DFT results

Formula & Space group & Method & Calculated largest gap near E$_{F}$ [eV] & Calculated gap between the highest occupied and lowest unoccupied levels [eV] & lab value \\
\hline
indium aluminum phosphide (InAlP$_{2}$) & No. 156 & HSEsol & 2.218 & 2.218 & Al0.5In0.5P (alloy, F-43m): smallest direct gap 2.69 eV (film, 5 K) \\
GeSi3O8 & C2/m & r2SCAN+rVV10 & 4.194 & 4.194 & - \\